Simulation summary

Within HISS, CsPrS$_2$ in #166 is found to have a largest on-site spin moment of 2.032 Bohr magnetons. Within vdW-DF-cx, MgV$_2$O$_5$ in #63 (uniaxial ε_[001] = +2.4%, ε$_⊥$ = 0) is found to have a largest on-site spin moment of 0.994 Bohr magnetons. Within TM, perovskite KUO$_3$ is found to have a largest on-site spin moment of 1.058 Bohr magnetons. In experiments on it, the ordered moment is 0.2 μB (for U, low-temperature neutron powder diffraction). Within optPBE-vdW, SrCrO$_2$ in #123 (biaxially strained by +2% in the (100) plane) is found to have a largest on-site spin moment of 3.093 Bohr magnetons, a strain energy of 6.986 meV per atom and a ⟨σ$_∥$⟩ (tension positive) of 4.109 GPa. Within SCAN0, CsRb2MnO4 in I-42m is found to have a largest on-site spin moment of 1.818 Bohr magnetons. Rb$_2$NiCl$_5$ in #107 was studied in r2SCAN+SOC, where its largest on-site spin moment equals 0.839 Bohr magnetons and its highest atom-resolved orbital moment m$_L$ in absolute value equals 0.020 Bohr magnetons. Sr$_3$Fe$_2$O$_4$I$_2$ in #139 was studied in HSEsol, where its largest on-site spin moment equals 3.690 Bohr magnetons. Within LDA+U, CrAsSe in Pca21 (spins up-up-down-down) is found to have a largest on-site spin moment of 3.032 Bohr magnetons and an E − E(FM start) of 44.96 meV per Cr atom. Within TASK, Ca$_2$MnS$_3$ in #12 is found to have a largest on-site spin moment of 4.548 Bohr magnetons. alpha-O in C2/m (+2% uniaxial strain along [010], other dimensions held) was studied in HSE06+D3, where its largest on-site spin moment equals 0.831 Bohr magnetons. Within rSCAN, double perovskite Ba$_2$LuRuO$_6$ (initial structure: R$\bar{3}$) (remark: not the ground state) is found to have a largest on-site spin moment of 2.025 Bohr magnetons. As measured, Ba2LuRuO6 (Fm-3m) has an ordered moment of 2.06 μB (for Ru, by neutron diffraction). Within HLE17, cesium manganese chloride in #221 (biaxially strained by +3% in the (001) plane) is found to have a largest on-site spin moment of 4.592 Bohr magnetons. AgNiI4 in C2 (+3% shear strain between [010] and [100]) was studied in DFT-LDA, where its largest on-site spin moment equals 1.073 Bohr magnetons. AgNi$_2$IO$_6$ in #146 ((0001)-plane biaxial strain: +2%, cell clamped out of plane) was studied in HSE (remark: not the ground state), where its largest on-site spin moment equals 1.785 Bohr magnetons, its strain energy equals 9.305 meV per atom and its ⟨σ$_∥$⟩ (tension positive) equals 6.133 GPa. Within PBEsol0, Cu$_2$MnSiS$_3$Se in #8 (in the unit cell of Cu$_2$CdSiS$_3$Se) is found to have a largest on-site spin moment of 4.487 Bohr magnetons. cubic perovskite potassium nickel trifluoride (biaxially strained by +0.75% in the (001) plane) was studied in TPSS, where its largest on-site spin moment equals 1.611 Bohr magnetons. In the lab, unstrained KNiF3 (cubic, Pm-3m) shows an ordered moment of 2.2 μB (for Ni, 4.2 K). CrVO4-type PVO$_4$ (parallel spins) was studied in HSE, where its largest on-site spin moment equals 1.883 Bohr magnetons. Experiment gives PVO4 (Cmcm) an ordered moment of 0.8 μB (for V, at 2 K, by neutron diffraction, on a powder). Within rSCAN, SrFeAlSe$_4$ in #125 is found to have a largest on-site spin moment of 3.744 Bohr magnetons. Within HSE, Ag2MnSiSSe3 in Cm is found to have a largest on-site spin moment of 4.449 Bohr magnetons. LiFeHfZrO$_6$ in #146 was studied in TASK, where its largest on-site spin moment equals 4.259 Bohr magnetons. Cs2LiCrH6 in P-3m1 (spins ferromagnetic) was studied in SOGGA, where its largest on-site spin moment equals 2.857 Bohr magnetons. Within WC, Ca$_2$CrSbO$_6$ in #12 (parallel spins) is found to have a largest on-site spin moment of 2.602 Bohr magnetons. Measurements on Ca2CrSbO6 (P21/c) find an ordered moment of 2.564 μB (for Cr, 2 K, neutron powder diffraction). Within DD-r2SCANH, RaMnTeO$_6$ in #149 (at 6 gigapascals) is found to have a largest on-site spin moment of 2.923 Bohr magnetons. Within DFT-LDA, CuF3 in C2/m (remark: doubtful: a missing or small moment may come from starting with too little spin, or none) is found to have a largest on-site spin moment of 0.000 Bohr magnetons. CsMnC$_3$N$_3$ in #225 (uniaxial ε_[111] = -2.25%, ε$_⊥$ = 0) was studied in HSE, where its largest on-site spin moment equals 1.791 Bohr magnetons. MgNi$_2$O$_3$ in #12 was studied in GGA-PBEsol (remark: doubtful: the cell isn't fully relaxed), where its largest on-site spin moment equals 1.435 Bohr magnetons. Within WC, K$_2$MnGeF$_6$ in #148 ((0001)-plane biaxial strain: +2%, cell clamped out of plane) is found to have a largest on-site spin moment of 4.578 Bohr magnetons. Y$_3$CoZn$_2$ in #123 (at 3 gigapascals) was studied in DFT-LDA, where its largest on-site spin moment equals 0.123 Bohr magnetons. MnPdPtO$_6$ in #163 (ferromagnetic) was studied in revPBE0, where its largest on-site spin moment equals 3.080 Bohr magnetons. Within r²SCAN, RbNaMoF6 in P312 is found to have a largest on-site spin moment of 1.296 Bohr magnetons. Within N12-SX, C$_{12}$H$_{12}$Br$_2$Cl$_2$CuN$_2$ in #2 (biaxially strained by +1.5% in the (001) plane) is found to have a largest on-site spin moment of 0.598 Bohr magnetons. Within HSE, cobalt(III) oxide in #206 (in the unit cell of Mn$_2$O$_3$) is found to have a largest on-site spin moment of 1.968 Bohr magnetons.